{"formula": "GeS", "sg": "Amm2, no. 38", "case": "neutral V_Ge center (4-fold site), 24-atom simulation cell", "xc": "r2SCAN+rVV10", "mean outward shift of the defect site's first shell of neighbours [Å]": 0.132, "largest shift of a host atom [Å]": 0.337}
{"formula": "Rh₄Fe", "sg": "I4/mmm, no. 139", "xc": "PBEsol", "density of states within about 0.4 eV of the Fermi level [states/eV per atom]": 1.325, "spin polarisation near the Fermi level [%]": 3.07, "largest spin moment on one atom [μB]": 2.454}
{"formula": "Cs₂IrClBr₅", "sg": "I4mm, no. 107", "xc": "PET-OMat-S (machine-learned potential)", "volume [Å³ per atom]": 36.2}
{"formula": "Sn₃S₂Se₄", "case": "neutral Se_Sn center (next to 4 S and 2 Se) in a sheet, 27-atom simulation cell", "xc": "LDA", "ionization potential [eV]": 6.19}
{"formula": "ordered Hf₀.₅Ti₀.₅In₀.₅Al₀.₅", "sg": "P4mm, no. 99", "case": "neutral V_In center, 32-atom simulation cell", "xc": "HSE06", "density of states within about 0.4 eV of the Fermi level [states/eV per atom]": 0.566}
{"formula": "SiBiTe₃", "sg": "P3̄1m, no. 162", "xc": "BEEF-vdW", "computed band gap [eV]": 1.01, "lab value": "SiBiTe3 (R-3): band gap = 0.25 eV (infrared absorption edge)"}
{"formula": "Mn3Fe3Ni4", "sg": "P4/mmm", "xc": "PET-OMat-S (machine-learned potential)", "remark": "without LO-TO splitting", "highest zone-center phonon frequency [cm⁻¹]": 273}
{"formula": "Sr₂NF", "sg": "Fd3̄m, no. 227", "case": "(001) surface plane, film thickness 13.2 Å", "xc": "HSE06", "computed band gap [eV]": 1.70}
{"formula": "BaPt2Zn4", "case": "(100) film, about 8 Å thick (on the ordered crystal's own axes), with Ga for the outermost Zn", "xc": "HSE06", "density of states within about 0.2 eV of the Fermi level [states/eV per atom]": 0.298}
{"formula": "YHfNi2Al4", "sg": "Amm2", "case": "neutral Al-on-Hf antisite, 32-atom cell", "xc": "HSE12", "density of states within about 0.4 eV of the Fermi level [states/eV per atom]": 0.236}
{"formula": "IrRuPt₈Ni₂Si₈", "sg": "Pm, no. 6", "xc": "r2SCAN", "mean distance from Ru to its 9 nearest neighbours [Å]": 2.602, "mean distance from Ir to its 9 nearest neighbours [Å]": 2.611}
{"formula": "MgCd7Te8", "sg": "I-42m", "case": "In substituting for Cd (site 3 of 3), 1 in 14", "xc": "HSE06", "computed widest gap near the Fermi level [eV]": 1.302, "computed gap between filled and empty levels [eV]": 0.000}
{"formula": "Nb7Fe6", "sg": "R-3m", "case": "(10-11) surface, 4.2 Å film", "xc": "r2SCAN", "mean distance to the nearest neighbour [Å]": 2.548, "distance between the film's outermost nuclei [Å]": 3.367, "shortest distance between two atoms [Å]": 2.368}
{"formula": "CaLa2HfO6", "sg": "R3", "case": "V substituting for Hf, 1 in 4", "xc": "r2SCAN+D3(BJ)-ATM", "net spin moment of the cell [μB]": 1, "largest spin moment on one atom [μB]": 0.828}
{"formula": "V₄GeSe₈", "sg": "F4̄3m, no. 216", "case": "Ga_Ge center, 1 out of 4", "xc": "HSE06", "largest spin moment on one atom [μB]": 2.068}
{"formula": "VCo2NiSi5", "sg": "P3m1", "xc": "SevenNet-0 (machine-learned potential)", "volume [Å³ per atom]": 13.1}
{"formula": "Ta₂Te₂Se", "sg": "Pm, no. 6", "xc": "PBEsol", "remark": "doubtful: the cell's symmetry or starting geometry may have kept it from a lower structure", "density [g/cm³]": 9.474, "lattice constant a [Å]": 7.454, "lattice constant c [Å]": 10.07, "β of the conventional cell [°]": 109.7}
{"formula": "ordered Mg₀.₅Zn₀.₅O", "sg": "I4̄2d, no. 122", "case": "neutral V_Mg center, biaxially strained by +0.75% in the (001) plane, cell of 32 atoms", "xc": "PBEsol+SOC", "net spin moment of the cell [μB]": 1.999, "largest spin moment on one atom [μB]": 0.340, "largest orbital moment on one atom, in size [μB]": 0.003}
{"formula": "ordered Sn₀.₂₅Ge₀.₅Si₀.₂₅Se₂", "sg": "P2, no. 3", "case": "In_Ge center (site 2 of 2), 1 out of 8", "xc": "LDA", "remark": "doubtful", "net spin moment of the cell [μB]": 0.003, "largest spin moment on one atom [μB]": 0.000}
{"formula": "Zr₂Ti₄NbN₇", "sg": "Immm, no. 71", "case": "Mn_Ti center (site 1 of 2), x_Mn = 25%", "xc": "mBEEF", "density of states within about 0.4 eV of the Fermi level [states/eV per atom]": 0.373, "spin polarisation near the Fermi level [%]": 1.15, "net spin moment of the cell [μB]": 4.244, "largest spin moment on one atom [μB]": 4.165}
{"formula": "ZrGeO₄", "sg": "I4₁/a, no. 88", "case": "Er_Zr center, 1 out of 4", "xc": "OFR2", "net spin moment of the cell [μB]": 3.99, "largest spin moment on one atom [μB]": 3.027}
{"formula": "La₄Pt", "sg": "I4/m, no. 87", "case": "neutral V_La center, 25-atom simulation cell", "xc": "MVS", "density of states within about 0.4 eV of the Fermi level [states/eV per atom]": 1.222}
{"formula": "Li₂SiO₃", "sg": "Cmc2₁, no. 36", "case": "neutral V_O center (4-fold site), 36-atom simulation cell", "xc": "PBEsol", "largest shift of a host atom [Å]": 0.269}
{"formula": "Ti₂Ta", "sg": "P6/mmm, no. 191", "case": "(101̄1) surface plane, film thickness 6.8 Å", "xc": "r2SCAN+SOC", "remark": "doubtful: a label or description may not fit the structure that was computed", "work function [eV]": 4.54}